Simulation summary

At the PBE0 level, Heusler Ru2MnSi in Fm-3m (remark: in its own antiferromagnetic order) shows a total magnetic moment per atom of 0.00 μ_B/atom.
According to revPBE+D3, L12 ZrRh3 has a stiffness matrix element C33 of 360 GPa, a stiffness matrix element C44 of 170 GPa and a stiffness matrix element C66 of 170 GPa.
At the rev-vdW-DF2 level, RbPSe6 in Pca21 shows an enthalpy of formation of -0.33 eV/atom.
In the lab, RuSb2 (Pnnm) shows a smallest direct gap of 0.79 eV (orthorhombic marcasite-type, single crystal, along c, infrared reflectivity). According to PBE0, marcasite-type RuSb2 has a computed minimum vertical gap between the valence and conduction bands of 1.56 eV.
At the rev-vdW-DF2 level, Ce7Ni3 in P63mc shows a total magnetic moment per atom of 0.00 μ_B/atom.
In experiments on Bi4GeTe7 (P-3m1), the band gap is 0.22 eV (0 K, intrinsic conductivity against temperature). According to vdW-DF-cx, Bi4GeTe7 in P-3m1 has a computed minimum vertical gap between the valence and conduction bands of 0.37 eV.
According to BEEF-vdW, tetragonal CsAuBr3 perovskite in I4/mmm has an enthalpy of formation of -0.95 eV/atom.
Experimentally, ZrB12 (Fm-3m) has a C11 of 443 GPa (low-temperature measurement) and a C12 of 129 GPa (low-temperature measurement). At the PBE+D3 level, ZrB12 in Fm-3m shows a polycrystalline shear modulus G of 214 GPa, an effective isotropic Young modulus Y of 496 GPa, a Poisson's ratio (polycrystalline average) of 0.159, a stiffness matrix element C11 of 450 GPa, a stiffness matrix element C12 of 138 GPa and a stiffness matrix element C13 of 138 GPa.
Measurements on ZnCO3 (R-3c) find a = 4.66, c = 15.02 Å (smithsonite). According to HSE, smithsonite (ZnCO3) has a lattice constant a of 4.658 angstrom and a cell parameter along the c axis of 15.111 angstrom.
When RuSe2 (Pa-3) is measured, the band gap is 0.9 eV. At the GGA-PBE level, cubic RuSe2 shows a computed bandgap of 0.26 eV.
At the GGA-PBEsol level, CaZn2 in Imma shows a cell volume per atom of 20.1 Å³ per atom.
According to r2SCAN+D3, chalcopyrite CuGaS2 has a maximum phonon frequency at Γ with the non-analytical term correction of 397 1/cm.
Measurements on RhSb3 (Im-3) find a volume of 24.59 Å³/atom (diffraction). According to r2SCAN+D4, skutterudite RhSb3 has a cell volume per atom of 24.9 Å³ per atom.
According to RPBE, L21 Pd2TiIn has a cell volume per atom of 17.3 Å³ per atom.
In experiments on UB2 (P6/mmm), the volume is 11.28 Å³/atom (diffraction). At the PBE+D3 level, UB2 in P6/mmm shows a cell volume per atom of 10.7 Å³ per atom.
Measurements on LaTe3 (Cmcm) find a Debye temperature of 180.4 K (single crystal, calorimetric, relaxation calorimetry). At the LAK level, LaTe3 in Cmcm shows a longitudinal sound speed cl of 2.96 km s⁻¹, a transverse speed of sound of 1.60 km s⁻¹ and a Debye temperature θD of 147 K.
According to rev-vdW-DF2, BaLa2In2S7 in Pbam has a lattice constant a of 11.587 angstrom, a length of lattice vector b of 12.385 angstrom and a cell parameter along the c axis of 4.071 angstrom.
Experimentally, MgFe2O4 (alloy, Fd-3m) has a shear modulus of 80.1 GPa (ultrasonics at 300 MPa). At the LAK level, inverse spinel MgFe2O4 in Imma shows a polycrystalline shear modulus G of 85.5 GPa, an effective isotropic Young modulus Y of 222 GPa and a Poisson's ratio (polycrystalline average) of 0.295.
Experimentally, CuSO4·5H2O (P-1) has a = 5.968, b = 6.096, c = 10.637 Å (single crystal, 100 K, single-crystal X-ray diffraction, on the paper's own axes). At the GGA-PBEsol level, CuSO4·5H2O in P-1 shows a lattice constant a of 5.901 angstrom, a cell parameter along the c axis of 10.943 angstrom, a lattice angle α of 77.88 degrees, a β angle of 82.20 degrees and a lattice angle γ of 73.61 degrees.
As measured, NiS (R3m) has a volume of 14.02 Å³/atom (diffraction). At the HSE06+D3 level, millerite (NiS) in R3m (remark: D3 may have made this false) shows a cell volume per atom of 14.2 Å³ per atom.
When NaOsO3 (Pnma) is measured, the bulk modulus is 152 GPa (orthorhombic perovskite, synchrotron XRD compression to 41 GPa). At the r2SCAN+D3 level, NaOsO3 in Pnma shows a K0 of 171 GPa.
When PdSn2 (I41/acd) is measured, the volume is 21.37 Å³/atom (diffraction). At the PBE0 level, α-PdSn2 shows a cell volume per atom of 21.7 Å³ per atom.
Measurements on CsPbI3 (Pnma) find a volume of 44.39 Å³/atom (293 K, diffraction). At the GGA-PBEsol level, δ-CsPbI3 in Pnma shows a cell volume per atom of 43.7 Å³ per atom.
Experiment gives CsGeI3 (R3m) a = 8.358, c = 10.61 Å (293 K, diffraction). According to r2SCAN0, CsGeI3 in R3m has a lattice constant a of 8.428 angstrom and a cell parameter along the c axis of 10.896 angstrom.
At the BLYP level, columbite MnNb2O6 shows an enthalpy of formation of -2.58 eV/atom.
When Au (Fm-3m) is measured, the bulk modulus is 173.2 GPa (fcc, 293 K). According to vdW-DF2, fcc Au has a K0 of 87 GPa.
Experiment gives MnB4 (P21/c) a bulk modulus of 254 GPa (monoclinic, Peierls-distorted, synchrotron powder X-ray diffraction in diamond anvil cell). At the revTPSS level, MnB4 in P21/c shows a K0 of 292 GPa.
At the LDA level, Na2CdGe2S6 in Cc shows a computed bandgap of 2.16 eV.
In experiments on In0.5Al0.5P (zincblende random alloy, F-43m), the smallest direct gap is 2.6 eV (film, low-temperature optical absorption). According to r²SCAN, InAlP2 in I-42d has a computed bandgap of 1.99 eV.
When LiH (Fm-3m) is measured, the zone-centre TO phonon is 584 cm⁻¹ (table mostly at 300 K). At the BLYP level, NaCl-type LiH shows a zone-centre transverse optical phonon frequency of 510 1/cm.
Measurements on BiOCl (P4/nmm) find a = 3.883, c = 7.347 Å (tetragonal). According to optB88-vdW, bismoclite (BiOCl) has a lattice constant a of 3.926 angstrom and a cell parameter along the c axis of 7.429 angstrom.
As measured, Ba3MgTa2O9 (P-3m1) has a volume of 13.65 Å³/atom (diffraction). At the optB86b-vdW level, 1:2 ordered perovskite Ba3MgTa2O9 shows a cell volume per atom of 13.7 Å³ per atom.